First-principles data

Compound  Symmetry  Case  measured  Theory  Remark  Result
NaMgBi  P4/nmm  temperature: 300, mass of: Bi, mass: 121.8  -  Boltzmann equation in r2SCAN+rVV10, with Bi's mass set to 121.8  -  share of κ_lat due to interband phonon tunnelling at 300 K (r2SCAN, Boltzmann equation, mass substitution on one element) 3.33 %; four-phonon scattering fraction for heat-carrying modes at 300 K from the Boltzmann transport equation with r2SCAN and an altered atomic mass for one element 14.4 %; Λ50 at 300 K (phonon BTE, r2SCAN, mass of one element changed) 19.8 nm; κL along a at 300 K (BTE, r2SCAN, one element's mass modified) 2.96 W m-1 K-1; b-axis lattice thermal conductivity at 300 K (BTE, r2SCAN) with the atomic mass of one element changed 2.96 W m-1 K-1; κL along c at 300 K (r2SCAN BTE, mass of one atomic species changed) 1.65 W m-1 K-1
ZnAl₂GeAs₄  I4̄2m  -  -  DFT-r2SCAN  -  bulk modulus K 73 GPa
Ta₃MnFe₄Sb₄  P4̄3m  -  -  DFT-r2SCAN  -  maximum atomic magnetic moment μ_max 3.65 μ_B; volume magnetization μ0M 0.00 T; energy of the lowest non-ferromagnetic order relative to the ferromagnetic state -6 meV per magnetic atom
ordered In₁.₅Ga₀.₅O₃  R3̄  -  -  DFT-HSE06  -  magnetic moment per atom 0.0 μB/atom
zincblende Ge₀.₅Si₀.₅  -  temperature: 300  -  Boltzmann equation in r2SCAN  -  average κL (r2SCAN, 300 K) 136.2 W m-1 K-1; lattice thermal conductivity along the least conductive direction at 300 K (BTE, r2SCAN) 136.20 W m-1 K-1; κL anisotropy (max/min) at 300 K from the r²SCAN phonon BTE 1.00; mean relative phonon linewidth at 300 K (BTE, r2SCAN) 0.16 %; ratio of coherence conductivity κc to total lattice thermal conductivity κL at 300 K (BTE with the r2SCAN functional) 0.23 %
ZrNbC₂  P4/nmm  -  -  DFT-r2SCAN  -  electrical resistivity of a square nanowire 8 nm wide at 300 K (r2SCAN) 37.8 μΩ-cm
ZnCoSe2  P-4m2  -  -  DFT-HSE06  -  calculated energy band gap 3.1 eV
Cs₂Sb  R3̄m  temperature: 300  -  Boltzmann equation in PET-MAD, on a structure that the potential relaxed and DFT didn't  -  coherence fraction κC/κL at 300 K (MLIP, BTE) 19.00 %; four-phonon scattering rate normalized to the total rate for heat-carrying phonons at 300 K (BTE with MLP force constants) 24.0 %; phonon MFP at 50% of cumulative κL at 300 K from the Boltzmann transport equation with an MLIP 8.3 nm; aa component of the lattice thermal conductivity tensor at 300 K (phonon Boltzmann equation, ML interatomic potential) 0.42 W m-1 K-1; κ_lat along the b axis at 300 K from the phonon Boltzmann equation with a machine-learned potential 0.42 W m-1 K-1; lattice thermal conductivity along the c axis at 300 K (BTE, MLIP) 0.45 W m-1 K-1
RbCu3O2  C2/m  -  -  DFT-HSE06  -  ΔEf -0.8 eV atom⁻¹
Y₂ZnGe₃  P6/mmm  -  -  DFT-r2SCAN  -  mass per unit volume 6.24 g/cm^3; decomposition energy ΔEd (compound minus competing phases) 105 meV atom⁻¹; cohesion energy 4.19 eV atom⁻¹; density of states at the Fermi level 0.30 per eV per atom
La₂Y  I4/mmm  -  -  DFT-PBEsol  -  magnetic moment per atom 0.0 μB/atom
YSb3Se6  P21/c  -  -  DFT-r2SCAN  -  elastic shear modulus 7 GPa; modulus of elasticity 18 GPa
Cu₈ZnCoTa₆O₂₄  R3̄  -  -  r2SCAN+U  -  elastic shear modulus 93 GPa; modulus of elasticity 241 GPa
Zn₃MoO₄  P4₂/mmc  -  -  r2SCAN+U  -  mass per unit volume 5.93 g/cm^3; decomposition energy ΔEd (compound minus competing phases) 79 meV atom⁻¹
Pr₆OsTe₂  P6̄2m  -  -  linear response in r2SCAN  -  total EPC strength 0.78
calcite-type scandium orthoborate  -  -  density = 3.45 g/cm³ (calcite type)  r2SCAN+rVV10  -  mass per unit volume 3.47 g/cm^3; decomposition energy ΔEd (compound minus competing phases) -8 meV atom⁻¹; cohesion energy 7.13 eV atom⁻¹
Sc3Os3Ge2B  P-6  -  -  DFT-r2SCAN  -  mass per unit volume 10.53 g/cm^3; decomposition energy ΔEd (compound minus competing phases) 149 meV atom⁻¹; cohesion energy 6.18 eV atom⁻¹; density of states at the Fermi level 0.30 per eV per atom
Ba6IrO2  C2/c  -  -  r2SCAN+rVV10, with independent particles  -  imaginary part of the film's refractive index at 193 nm 0.86; thin-film refractive index (n) at λ = 193 nm 1.19
beta-SeO2  Pmc21  -  SeO2 (P42/mbc): volume = 14.75 Å³/atom (286 K, diffraction)  r2SCAN+rVV10  -  mean atomic volume 14 A^3/atom
GeS₂ (germanium disulphide)  Pbam  -  GeS2 (orthorhombic, Fdd2): density = 2.94 g/cm³ (single crystal); GeS2 (phase not stated): cohesive energy = 3.63 eV per atom (heats of formation)  r2SCAN+rVV10  -  mass per unit volume 3.16 g/cm^3; cohesion energy 3.76 eV atom⁻¹
Na₂Li₂Ba₅Pb₂Sb₄  P3̄m1  -  -  HSE06 with spin-orbit coupling  -  energy gap Eg from HSE06 with spin-orbit interaction 0.24 eV
Lu₂PtC  R3̄m  -  -  r2SCAN+rVV10  without spin-orbit coupling  calculated energy band gap 0.0 eV
HgTaO₃  P4̄c2  -  -  DFT-r2SCAN  -  bulk modulus K 132 GPa
Cs₂HgSiTe₄  C2/c  temperature: 300  -  Boltzmann equation in PET-MAD, on a structure that the potential relaxed and DFT didn't  -  mode-averaged relative phonon linewidth ⟨Γ/ω⟩ (MLFF + BTE, 300 K) 16.45 %